Simulation summary

| Crystal | Space group | observed | Functional | Result |
|---|---|---|---|---|
| CsRbP3 | Fmmm | - | HSE | calculated electronic band gap 1.3 eV |
| monoclinic SnPd₈V₂ | #12 | - | r²SCAN | V 3d electron count per atom (filled states) 3.7; E_F-referenced center of mass of the occupied V 3d partial DOS -1.82 eV; Pd 4d electron count per atom (filled states) 9.3; E_F-referenced center of mass of the occupied Pd 4d partial DOS -3.09 eV; Sn 5s electron count per atom (filled states) 1.4; E_F-referenced center of mass of the occupied Sn 5s partial DOS -8.06 eV |
| monoclinic Ga₃Pd₂Ca₄ | #12 | - | r²SCAN | NN Pd–Ga separation 2.59 Å; NN Ca–Pd separation 2.91 Å |
| tetragonal FeSr₂O₃S | #129 | - | r²SCAN | Fe magnetic moment 3.25 μ_B; S magnetic moment -0.05 μ_B |
| triclinic SrCaCoP₂O₈ | #2 | - | r2SCAN+U | V_zz(Sr) -6.48 ×10²¹ V/m²; (V_xx − V_yy)/V_zz at the Sr site 0.76; Sr quadrupolar coupling constant C_Q (absolute value) 47.8 MHz; highest nuclear quadrupole resonance frequency of strontium 7.57 MHz; V_zz(Ca) -2.39 ×10²¹ V/m²; (V_xx − V_yy)/V_zz at the Ca site 0.76 |
| cubic GaCuRhMn | #216 | - | r²SCAN | imaginary part of the interband dielectric function at 3 eV 15; imaginary part of the interband dielectric function at 5 eV 8.6 |
| tetragonal GaPdMg₆ | #139 | - | r²SCAN | DOS(E_F) 0.28 per eV per atom |
| cubic RuCr₄W | #216 | - | r²SCAN | W 5d electron count per atom (filled states) 4.9; E_F-referenced center of mass of the occupied W 5d partial DOS -2.57 eV; Cr 3d electron count per atom (filled states) 5.2; E_F-referenced center of mass of the occupied Cr 3d partial DOS -2.27 eV; Ru 4d electron count per atom (filled states) 7.2; E_F-referenced center of mass of the occupied Ru 4d partial DOS -2.78 eV |
| orthorhombic RuLa₃Ca | #47 | - | r²SCAN | imaginary part of the interband dielectric function at 0.5 eV 64; imaginary part of the interband dielectric function at 0.75 eV 41; imaginary part of the interband dielectric function at 1 eV 31; imaginary part of the interband dielectric function at 1.25 eV 30; imaginary part of the interband dielectric function at 1.5 eV 22; imaginary part of the interband dielectric function at 2 eV 16 |
| monoclinic ErNd₂K₃O₆ | #12 | - | r2SCAN shifted to the HSE06 gap | n(0) 1.83; ion-clamped dielectric constant 3.34; index of refraction n for 589 nm light 1.86; birefringence Δn at long wavelengths 0.085; Δn(589 nm) 0.092; Abbe number (ν_d) 38 |
| triclinic Er₄Te₄O₂₆S₄ | #2 | - | r²SCAN | elastic stiffness constant C45 -0.9 GPa; elastic stiffness constant C46 -0.4 GPa; elastic stiffness constant C56 -0.2 GPa |
| monoclinic RhPt₂Te₆ | #12 | - | r2SCAN+rVV10 | DOS(E_F) 0.35 per eV per atom |
| C4H10O3S | P21/c | - | r2SCAN+rVV10 | energy offset between the first and second valence bands 0.00 eV |
| rhombohedral Na₃AlS₃O₁₂ | #148 | - | r²SCAN | NN S–O separation 1.45 Å; NN Al–O separation 1.87 Å; NN Na–O separation 2.30 Å |
| cubic Ba₄SiP₄ | #218 | - | r2SCAN+rVV10 | energy offset between the first and second valence bands 0.00 eV |
| CoMnCr2O6 | R3 | - | r2SCAN+U | N_v at 300 K 6.6e+20 cm⁻³; E(VB) − E(VB−1) in the spin channel of the valence-band maximum 0.02 eV; absolute VBM↑–VBM↓ separation 0.67 eV |
| monoclinic MnCuSrSe₃ | #11 | - | r²SCAN | ⟨q_Bader⟩(Sr) 1.51 e; ⟨q_Bader⟩(Cu) 0.34 e; ⟨q_Bader⟩(Mn) 1.22 e; ⟨q_Bader⟩(Se) -1.02 e |
| rhombohedral SiO₂ | #148 | SiO2 (P42/mnm): optical gap 8.75 eV (single crystal, 290 K, optical absorption threshold); SiO2 (phase not stated): band gap 9.0 eV (indirect) | HSE | calculated minimum direct band gap 7.57 eV; calculated electronic band gap E_g with SOC included 7.44 eV |
| tetragonal ZnFe₂MnC | #123 | - | r²SCAN | d ln μ/d ln V of the magnetic moment μ 1.07; bulk modulus (K) 137 GPa |
| Ba2PoF8 | Imm2 | - | r²SCAN | hole effective mass along b 2.7 m₀; m_h* (∥ a) 3.9 m₀; effective mass of holes in the c direction 6.0 m₀ |
| trigonal Sn₂CaRb₃Br₉ | #164 | - | r2SCAN+rVV10 | convex hull distance ΔE_hull 72 meV/atom; cohesive energy per atom 3.22 eV per atom; crystallographic density D_x 3.68 g/cm³; spin-orbit-corrected formation energy per atom -1.552 eV per atom |
| Hf3Zn3C | Fd-3m | - | r²SCAN | incompressibility 145 GPa |
| SrNi2AsP | I4mm | - | r²SCAN | worst-axis resistivity scaling figure of merit ρ_0 × λ 27.1 ×10⁻¹⁶ Ω m² |
| orthorhombic Ca₅Sr | #59 | - | r²SCAN | incompressibility 17 GPa |